Q: What does LDA give for a sheet of ordered Hf₀.₅Zr₀.₅S₁.₅Se₀.₅?
A: The valence band maximum below the vacuum level is 6.09 eV.

Q: What does PBEsol0 give for trigonal ordered Si₀.₅Ge₀.₅ (P3m1) (uniaxial ε_[11̄00] = -1.5%, ε⊥ = 0)?
A: The calculated direct gap Eg,dir is 1.956 eV.

Q: What does PBEsol give for MnSb (F-43m)?
A: The density of states within about 0.4 eV of the Fermi energy is 0.624 states/eV per atom, the spin polarization near the Fermi level is 19.12 %, the highest spin magnetic moment among all atomic sites is 3.814 μB and the ΔE (vs. P63/mmc phase) is 597.7 meV atom⁻¹.
In the lab, MnSb (NiAs type, P63/mmc) shows an ordered moment of 3.3 μB (powder, for Mn, 293 K, magnetic form factor extrapolated to zero scattering vector, neutron diffraction).

Q: What does PBEsol give for tetragonal Tl₂FBr (P4/mmm)?
A: The softest optical mode frequency at q = 0 (negative if unstable) is -116.8 cm-1.

Task: estimate the BLYP result for rhombohedral La₃Ni₂ (R3̄).
Answer: formation energy -0.22 eV/atom

Task: estimate the LDA result for rhombohedral ZrTa₃AlC₅ (R3m).
Answer: density of states within about 0.2 eV of the Fermi energy 0.224 states/eV per atom

Q: What does PBE+D3 give for monoclinic ordered Ge₁.₅Si₁.₅N₄ (Cc)?
A: The electron effective mass m* is 0.41 mₑ.

Q: What does SevenNet-0 (machine-learned potential) give for monoclinic ZrSi₂O₆ (C2)?
A: The formation energy is -2.94 eV/atom.

Task: estimate the PET-OMat-S (machine-learned potential) result for hexagonal Rb₄CuSbBr₃ (P6̄m2) (remark: without LO-TO splitting).
Answer: maximum zone-center phonon frequency (no LO-TO splitting) 363 cm-1

Q: What does SevenNet-l3i5 (machine-learned potential) give for orthorhombic Fe₅Ni₃ (Cmmm)?
A: The softest optical mode frequency at q = 0 (negative if unstable) is 77.86 cm-1.

Q: What does PBE give for Bi4Ti3O12 (C2/m) (-0.8% biaxial strain in the (001) plane)?
A: The cell volume per atom is 13.3 Å^3/atom.
When unstrained Bi4Ti3O12 (Fmmm) is measured, the volume is 12.97 Å³/atom (diffraction).

Q: What does PBEsol give for orthorhombic Ti₂CuAl (Cmmm)?
A: The density of states within about 0.2 eV of the Fermi energy is 1.047 states/eV per atom and the avg. Fermi velocity vF is 3.003 10⁵ m/s.

Task: estimate the LDA (VWN) result for orthorhombic AuNiB (Pmn2₁) (fixed PdNiB cell).
Answer: density of states within about 0.2 eV of the Fermi energy 0.235 states/eV per atom

Q: What does PBEsol give for monoclinic GdGaAl₂O₆ (Cm)?
A: The electron effective mass m* is 0.37 mₑ.

Q: What does PBEsol give for trigonal ZrSi₃O₈ (P3m1)?
A: The direction-averaged hole mass mh (harmonic mean) is 1.681 mₑ.

Q: What does AM05 give for Na2TaNbO6 (R3) (+1.5% biaxial strain in the (0001) plane, other dimensions held) (remark: doubtful)?
A: The direction-averaged hole mass mh (harmonic mean) is 2.829 mₑ.